Within PET-OMat-S (machine-learned potential), triclinic AuCuInGaTe$_3$Se (space group P1, No. 1) is found to have a mean atomic volume of 30 Å^3/atom. HfCrSi2C4 (space group P3m1) was studied in r2SCAN+rVV10, where its mean atomic volume equals 12 Å^3/atom. Within r2SCAN, AgAu2TeSe3I (space group Cm) (-1.5% uniaxial strain along [001]) is found to have a mean atomic volume of 29 Å^3/atom. Within MEAM (force field), orthorhombic MoPt$_3$ intermetallic (space group Pmmn, No. 59) is found to have a mean atomic volume of 15 Å^3/atom. When TiNiSi (Pnma) is measured, the volume is 13.19 Å³/atom (diffraction). monoclinic TiNiSi (titanium nickel silicide) (space group C2/m, No. 12) was studied in PBEsol, where its mean atomic volume equals 13 Å^3/atom. tetragonal YCuOSe (space group P4/nmm, No. 129) was studied in r2SCAN+rVV10, where its mean atomic volume equals 16 Å^3/atom. When unstrained BaSi2 (P6/mmm) is measured, the volume is 26.87 Å³/atom (diffraction). Within PBEsol, hexagonal BaSi$_2$ (barium silicide) (space group P6/mmm, No. 191) (-0.5% axial strain in the [11-20] direction) is found to have a mean atomic volume of 24 Å^3/atom. trigonal MgGeN$_2$ (space group P3m1, No. 156) was studied in AM05, where its mean atomic volume equals 12 Å^3/atom. trigonal TlAlPAs (space group P3m1, No. 156) was studied in MACE-MPA-0 (machine-learned potential), where its mean atomic volume equals 25 Å^3/atom. hexagonal BaZn$_2$ intermetallic (space group P6/mmm, No. 191) was studied in MACE-MPA-0 (machine-learned potential), where its mean atomic volume equals 29 Å^3/atom. MgSe (space group R3m) (-0.8% uniaxial strain along [1-100]) was studied in PBEsol, where its mean atomic volume equals 26 Å^3/atom. hexagonal Hf$_2$Zr$_2$Al$_3$ intermetallic (space group P6/mmm, No. 191) was studied in LDA, where its mean atomic volume equals 18 Å^3/atom. Within r2SCAN+D3(BJ)-ATM, orthorhombic Sc$_2$O (scandium oxide) (space group Fddd, No. 70) is found to have a mean atomic volume of 15 Å^3/atom. Within GFN1-xTB (tight binding), GaAlP2 (space group R3m) (at 4.5 GPa) is found to have a mean atomic volume of 21 Å^3/atom. Within HSE06, CaPdGa2Sn (space group Fmm2) is found to have a mean atomic volume of 21 Å^3/atom. In experiments on Zn3MoN4 (Pmn21), the volume is 12.33 Å³/atom (295 K, diffraction). Within r2SCAN, wurtzite-derived Zn$_3$MoN$_4$ is found to have a mean atomic volume of 12 Å^3/atom.